DFT results

- lanthanum yttrium bromide (LaYBr6) (C2/m): r²SCAN with spin–orbit coupling r²SCAN energy gap with spin-orbit interaction 3.76 eV
- Ba2PdH2S10O34 (P-1): r²SCAN with spin–orbit coupling r²SCAN energy gap with spin-orbit interaction 2.05 eV
- letovicite (N3H13S2O8): r²SCAN with spin–orbit coupling r²SCAN energy gap with spin-orbit interaction 6.23 eV
- NaTlGeF6 (P312): r²SCAN with spin–orbit coupling r²SCAN energy gap with spin-orbit interaction 5.33 eV
- Be2GeSiAs4 (I-4): r²SCAN with spin–orbit coupling r²SCAN energy gap with spin-orbit interaction 0.77 eV
- lanthanum oxide iodide (LaOI) (P4/nmm): r²SCAN with spin–orbit coupling r²SCAN energy gap with spin-orbit interaction 3.44 eV [lab value: optical gap = 4.82 eV (powder, diffuse reflectance edge)]
- LiNbCoAl intermetallic (F-43m): r²SCAN with spin–orbit coupling r²SCAN energy gap with spin-orbit interaction 0.65 eV
- magnesium zinc telluride (MgZnTe2) (Pmc21): r²SCAN with spin–orbit coupling r²SCAN energy gap with spin-orbit interaction 1.96 eV
- rubidium yttrium gallium chloride (Rb2YGaCl6) (R-3): r²SCAN with spin–orbit coupling r²SCAN energy gap with spin-orbit interaction 3.81 eV
- K2BaHg2Se4 (C2/m): r²SCAN with spin–orbit coupling r²SCAN energy gap with spin-orbit interaction 1.03 eV
- C16H26Cl2N2O16 (P-1): r²SCAN with spin–orbit coupling r²SCAN energy gap with spin-orbit interaction 3.05 eV
- thallium mercury telluride (Tl2Hg3Te4) (C2/c): r²SCAN with spin–orbit coupling r²SCAN energy gap with spin-orbit interaction 0.84 eV [lab value: optical gap = 0.9 eV (at an unstated temperature)]
- potassium sodium lead chloride (K3Na3PbCl8) (R-3m): r²SCAN with spin–orbit coupling r²SCAN energy gap with spin-orbit interaction 3.87 eV
- calcium germanide (Ca3Ge4) (P63/m): r²SCAN with spin–orbit coupling r²SCAN energy gap with spin-orbit interaction 0.48 eV
- rubidium sodium neptunium oxide (Rb2NaNp3O12) (R-3m): r²SCAN with spin–orbit coupling r²SCAN energy gap with spin-orbit interaction 0.79 eV
- Rb3K4O2I3 (Immm): r²SCAN with spin–orbit coupling r²SCAN energy gap with spin-orbit interaction 1.38 eV